Simulation summary

| Compound | Symmetry | System | Theory | Remark | Result | measured |
|---|---|---|---|---|---|---|
| beta-NiZn | Pm-3m | - | DFT-r2SCAN | - | mean atomic volume 11.6 Å³/atom | volume = 12.30 Å³/atom (diffraction) |
| antiperovskite Sc3InN | - | - | MACE-MPA-0 (machine-learned potential) | - | longitudinal wave speed cL in a polycrystal 6.502 km s⁻¹; transverse elastic wave velocity in the polycrystal 4.031 km s⁻¹; Debye temperature from elastic constants 505.6 K | - |
| cubic perovskite strontium hafnate | - | - | SCAN | - | theoretical band gap 4.25 eV | band gap = 6.1 eV (cubic perovskite) |
| GaAlO3 | Cm | - | DFT-PBEsol | - | effective mass of electrons 0.31 m0 | - |
| ordered Mg0.25Zn0.75O | Cm | under an applied pressure of 5 GPa | DFT-PBEsol | - | mean atomic volume 11.5 Å³/atom | - |
| CaZn3O4 | R3m | - | DFT-PBE | - | theoretical direct gap Eg,dir 1.091 eV | - |
| SnPb5C4Ge2 | P3m1 | - | DFT (LDA) | - | theoretical band gap 0.00 eV | - |
| Fe2CoNi | P4mm | +1.5% uniaxial strain along [100] | DFT-PBEsol | doubtful | energy relative to the unstrained structure 0.689 meV atom⁻¹ | - |